## Ga2AlP3 (space group No. 8), at a pressure of 4 GPa
PBEsol+D3 results
V/N: 19.5 Å³/atom

## NiCu4S5 (space group No. 82)
MACE-MPA-0 (machine-learned potential) results
V/N: 17.7 Å³/atom

## Ca2IrGaO6 (space group No. 12), biaxial ε∥ = +1.5%, (010) plane
PBEsol results
V/N: 11.4 Å³/atom

## α-Al4SiC4, at a pressure of 3 GPa
r2SCAN results
V/N: 11.0 Å³/atom
lab value: Al4SiC4 (P63mc) at ambient pressure: volume 11.20 Å³/atom (298 K, diffraction)

## Ti2IrSi2 (space group P4/mbm)
SevenNet-0 (machine-learned potential) results
V/N: 14.8 Å³/atom

## MnFeHfSn2 (space group I-4m2)
r2SCAN results
V/N: 19.2 Å³/atom

## ScPt6Zn (space group No. 123)
r2SCAN results
V/N: 15.2 Å³/atom

## LaCuSe3 (space group No. 167)
AM05 results
V/N: 22.2 Å³/atom

## H3PO4 (space group No. 8), at a pressure of 4 GPa
HSE06+D3 results
V/N: 8.1 Å³/atom
lab value: H3PO4 (P212121) at ambient pressure: volume 8.81 Å³/atom (295 K, diffraction)

## SrCaFeN2 (space group No. 12), -1.5% uniaxial deformation along [100]
PBEsol results
V/N: 16.8 Å³/atom

## BeMg2Se2Te (space group P3m1)
MACE-MPA-0 (machine-learned potential) results
V/N: 25.7 Å³/atom

## Sc2YAlN4 (space group P4mm)
r2SCAN results
V/N: 11.8 Å³/atom